Computed values

Formula  Space group  System  experiment  Method  Remark  Result
rocksalt AlN  -  at p = 3 GPa  AlN (phase not stated) at ambient pressure: static permittivity 8.5 (ceramic, solid-phase sintered)  PBE  -  static dielectric constant 18.9
Li2Ba3V4O13  I4/mmm  -  -  PBE+U  -  net magnetic moment 0.09 μB per atom
Hf1 O8 Ru1 Ti2  #6  -  -  MACE-MPA-0 (machine-learned potential)  -  volume 11.3 Å³ per atom
FeCoB2  Pmn21  -0.5% biaxial strain in the (010) plane  -  PBE  -  longest distance from Fe to its first shell of neighbours 2.155 Å; strain normal to the (010) plane 0.600 %
Al1 Ba1 Ge1 H1  #156  uniaxial strain ∥ [0001]: -1.5%  -  GW (G₀W₀@PBE)  -  calculated smallest direct gap 1.431 eV
Fe1 O2 Zn1  #123  -  -  PW91  -  net magnetic moment 1.00 μB per atom
Br1 P1 Pb1 Ti1  -  nanosheet, in the ZrPbPBr lattice  -  LDA  -  density of states within about 0.2 eV of the Fermi level 0.726 states/eV per atom; largest spin moment on one atom 0.003 μB
Al2 B2 S7 Sr1  #155  -  -  r²SCAN  doubtful  hole mass (harmonic mean over directions) 3.086 m_e
Cu1 N2 Ti1 Tl1  #115  -  -  r²SCAN  -  volume 16.5 Å³ per atom
PdNi3SiGe3  Pm  +3.6% uniaxial strain along [100]  -  LDA  doubtful  energy relative to the unstrained cell 7.620 meV/atom
O7 Tl4 V2  #164  uniaxial strain ∥ [1-100]: +2%, transverse dimensions constant  -  r²SCAN  -  hole mass (harmonic mean over directions) 0.737 m_e
MgS  P63mc  -  -  mBJ  -  hole mass (harmonic mean over directions) 1.020 m_e
Cl2 Mg1  -  nanosheet  -  PBE0@PBE  -  ionization potential 9.60 eV
GeSi7C8  P3m1  -1.5% uniaxial strain along [0001]  -  PBE  -  mean transverse strain 0.142 %
beta-MnO2  P42/mnm  -1.5% biaxial strain in the (001) plane  -  LDA+U  -  net magnetic moment 0.00 μB per atom
nitratine (NaNO3)  #167  (0001) biaxial strain, ε = -3%  unstrained NaNO3 (R-3c): volume 12.69 Å³/atom (diffraction)  PET-MAD-S 1.6 (machine-learned potential)  -  volume 11.8 Å³ per atom
SrCaTi2O6  Imm2  -  -  rigid-ion Morse (force field)  -  volume 11.7 Å³ per atom
Se1 Sn2 Te1  #166  -  -  PBE  -  volume 30.7 Å³ per atom
I6 Ti1 V1  #162  uniaxial strain ∥ [0001]: +0.5%  -  LDA  -  calculated band gap 0.00 eV
Mn1 S2  #227  ferromagnetic (001) planes stacked antiferromagnetically  Mn1 S2 (Pa-3): ordered moment 5 μB (for Mn, 4.2 K)  PBE  -  density of states within about 0.4 eV of the Fermi level 0.332 states/eV per atom; largest spin moment on one atom 2.564 μB
Ti4Ta2CN  P-3m1  -  -  PBEsol+SOC  -  density of states within about 0.2 eV of the Fermi level 1.026 states/eV per atom
C3 Ge3 Si2  #156  -  -  PBE  -  density of states within about 0.2 eV of the Fermi level 0.266 states/eV per atom
B5 N3 P2  #160  -  -  PET-MAD-S 1.6 (machine-learned potential)  -  formation energy -0.52 eV per atom
In2 P1 Sb1  #156  -  -  PBE  -  volume 31.3 Å³ per atom
Mn5 Sn2 Ti1  #38  (100) biaxial strain, ε = -1.5%  -  PBE  doubtful  volume 14.3 Å³ per atom
Mg1 O6 Zn5  #146  -  -  rigid-ion Morse (force field)  -  volume 11.7 Å³ per atom
C1 Hf2 N4 Ti3  #166  -  -  LDA  -  density of states within about 0.2 eV of the Fermi level 0.373 states/eV per atom
Ag1 Lu1  #221  -  -  PET-MAD-S 1.6 (machine-learned potential)  -  bulk modulus 76 GPa
Co2 Ge1 Si1  #4  (100) biaxial strain, ε = -1.6%  -  PBE  -  longest distance from Si to its first shell of neighbours 2.852 Å; strain normal to the (100) plane 1.531 %
O4 Ta1 W1  #65  -  -  PBE  -  density of states within about 0.2 eV of the Fermi level 0.428 states/eV per atom
Ga1 In1 S2  #164  -  -  PBEsol+D3  -  hole mass (harmonic mean over directions) 0.287 m_e
Pb4 S1 Se1 Te2  #12  -  -  PBE  -  calculated band gap 0.63 eV